First-principles data

formula; symmetry; system; functional; average volume per atom [Å³ per atom]; experiment
rhombohedral FeCo3S8; R-3, No. 148; biaxial ε_∥ = +2%, (0001) plane; PET-OMat-S (machine-learned potential); 14; -
Ni; P63/mmc; started as P63/mmc; PBEsol; 10; Ni (Fm-3m): volume 10.94 Å³/atom (diffraction)
orthorhombic Hf2ZrTaO8; Amm2, No. 38; -; PBEsol; 11; -
rhombohedral PbHgSSe; R3m, No. 160; under 1 GPa pressure; rev-vdW-DF2; 31; -
CdZnS2; R3m; -; PET-MAD-S 1.6 (machine-learned potential); 22; -
cubic BeCl2; Fm-3m, No. 225; -; PBE+D3; 18; BeCl2 (Ibam): volume 22.58 Å³/atom (diffraction)
tetragonal Ba2TiNbO6; P4/mmm, No. 123; -; MACE-MPA-0 (machine-learned potential); 14; -
hexagonal ordered InGa0.5Al0.5S3; P-6m2, No. 187; under 2 GPa pressure; PET-OMat-S+D3(BJ) (machine-learned potential); 20; -
B19 TiPd; -; -; PBE; 16; TiPd (Pm-3m): volume 16.08 Å³/atom (diffraction)
trigonal In3AlGa2Sb6; P31m, No. 157; -; LDA; 31; -
tetragonal Fe2CoNi; P4/mmm, No. 123; biaxial ε_∥ = +0.5%, (100) plane; PBEsol; 11; -
Ti6AlSiC4; P-6m2; +1% biaxial strain in the (0001) plane; MACE-MPA-0 (machine-learned potential); 13; -
monoclinic Ti2ZrMoC4; C2/m, No. 12; -; r²SCAN; 11; -
3C-SiC; F-43m, No. 216; biaxial ε_∥ = +1.5%, (110) plane; PET-OMat-S (machine-learned potential); 11; unstrained SiC (F-43m): volume 10.35 Å³/atom (diffraction)
beta-NiZn; Pm-3m; -; LDA; 11; volume 12.30 Å³/atom (diffraction)
rhombohedral Pt3Fe; R-3m, No. 166; -; CHGNet 0.3.0 (machine-learned potential); 15; Pt3Fe (Pm-3m): volume 14.42 Å³/atom (diffraction)
triclinic ordered ZnS0.5Se0.25Te0.25; P1, No. 1; -; PET-OMat-S (machine-learned potential); 23; -
rhombohedral LuNaO2; R-3m, No. 166; under 1.5 GPa pressure; PET-MAD-S 1.6+D3(BJ) (machine-learned potential); 16; -
WMo2N3; P-6m2; -1% uniaxial strain along [0001]; PBEsol; 10; -
chalcopyrite LiInSe2; -; -; PBE; 27; -
tetragonal La2CoO4; I4/mmm, No. 139; biaxial ε_∥ = +2%, (001) plane; PBEsol; 13; unstrained La2CoO4 (Cmce): volume 13.50 Å³/atom (diffraction)
monoclinic MnZnTe2; Cm, No. 8; -; LDA; 28; -
monoclinic ordered Cd0.5Zn0.5Te; Cm, No. 8; -; MACE-MPA-0+D3(BJ) (machine-learned potential); 32; -
monoclinic Ag2PdSn; Pm, No. 6; +0.8% uniaxial strain parallel to [100]; PBE; 18; -